Simulation summary

[PBE0@PBE] wurtzite AlAs, (11-20) slab, 12.0 Å film: calculated E_gap = 2.87 eV; vs observed: bulk AlAs (F-43m): band gap = 2.16 eV
[BKS (force field)] stishovite (SiO2) (P42/mnm), (110) slab, 8.9 Å film: specific surface energy = 2.99 J/m^2; vs observed: SiO2 (phase not stated): mean surface energy = 0.3 J/m²
[DFT-r2SCAN] TiSi (Cmmm): ΔH_f = -0.54 eV/atom; vs observed: TiSi (Pnma): formation enthalpy = -159 kJ/mol
[revPBE+D3(BJ)] MgZn2S3, (010) film, about 12 Å thick ({110} on the underlying cubic axes): IP = 5.87 eV
[optB88-vdW] PtSnNbSe4S2, 2D slab (remark: doubtful): near-Fermi-level density of states (DOS, window half-width ≈ 0.4 eV) = 0.407 states/eV per atom
[DFT-PBEsol] RuCuAl4 (R-3m), (11-20) surface, 4.1 Å film: work function Φ = 4.40 eV
[PBE0@PBE] HfZrO4 (Pc), (010) surface, 15.7 Å film: electron affinity = 2.54 eV
[DFT-PBE] tetragonal perovskite HfSrO3 (remark: doubtful: it includes the strain energy of another functional's geometry): ΔH_f = -3.44 eV/atom; vs observed: HfSrO3 (monoclinic): formation enthalpy = -1827 kJ/mol